ordered Al₀.₅In₀.₅Pt [Pmm2] by r²SCAN → volume 18.4 A^3/atom
indium gallium telluride (InGaTe₅) [I4̄] by PET-OMAD-S (machine-learned potential) → volume 31.6 A^3/atom
gold silver indium antimonide (Au₂Ag₈InSb) [C2/m] by HSE06 → volume 18.6 A^3/atom
molybdenum phosphide (MoP₂) [C2/m], +3% biaxial strain parallel to (001) by PET-OMat-S (machine-learned potential) → volume 15.3 A^3/atom
normal spinel MgAl₂O₄, -3% biaxial strain parallel to (110) by PET-OMAD-S (machine-learned potential) → volume 9.2 A^3/atom [experiment: unstrained MgAl2O4 (Fd-3m): volume = 9.45 Å³/atom (diffraction)]
ordered TiSe₀.₅S₀.₅ [Imma] by PBEsol → volume 16.6 A^3/atom
Ge₅C₃ [Cm], +2% biaxial strain parallel to (001) by GFN1-xTB (tight binding) → volume 15.8 A^3/atom
HgZn7S7Se [P3m1] by PBEsol → volume 20.2 A^3/atom
CsMgTlF4 [I4mm] by r²SCAN → volume 17.7 A^3/atom
molybdenum indium gallium oxide (Mo₂InGaO₈) [Imm2] by PBEsol → volume 11.3 A^3/atom
intermetallic SrAgSn [P6₃/mmc] by rev-vdW-DF2 → volume 28.1 A^3/atom
ordered Ta₀.₅Nb₀.₅Si₂ [Cm] by r²SCAN → volume 16.2 A^3/atom
KAgF2 [R-3m] by PBEsol → volume 21.1 A^3/atom
Ta3WN4 [P-6m2] by PET-MAD-S 1.6 (machine-learned potential) → volume 10.6 A^3/atom
In₄P₂AsSb [P3m1] by r²SCAN → volume 28.7 A^3/atom
strontium lanthanum germanide (SrLaGe₄) [I4̄m2] by LDA → volume 23.3 A^3/atom
Ti3Si4C7 [R3m], -1% biaxial strain in the (10-10) plane by BEEF-vdW → volume 11.5 A^3/atom
InB₃As₄ [Cm] by HISS → volume 16.5 A^3/atom
intermetallic Ba₂AgCuBi₂ [P6̄m2] by PBEsol → volume 30.9 A^3/atom
AlB₄N₅ [R3m], pressure: 5 GPa by PET-OMAD-S (machine-learned potential) → volume 6.6 A^3/atom
CuPt-ordered GaAlAs2 [R3m] by WC → volume 23.1 A^3/atom
In₇PAs₆ [R3m] by PBEsol → volume 27.8 A^3/atom
GaB2NP2 [P3m1] by PBEsol → volume 11.7 A^3/atom
SOCl2 [P21/m] by HSE06+D3(BJ) → volume 24.8 A^3/atom